We ran DFT (PBEsol) on 6H-carborundum [P63mc] (-0.5% (10-10) biaxial strain) and found that its volume is 10.2 Å³ per atom. Measurements on unstrained SiC (6-layer polytype, P63mc) find a volume of 10.36 Å³/atom (diffraction).
When ordered In2S0.5Se1.5Te [R3m] (in the unit cell of Sb4SSe3Te2) is calculated with r2SCAN+D3(BJ), the lowest optical phonon at the zone centre (negative if imaginary) is -80.51 cm⁻¹.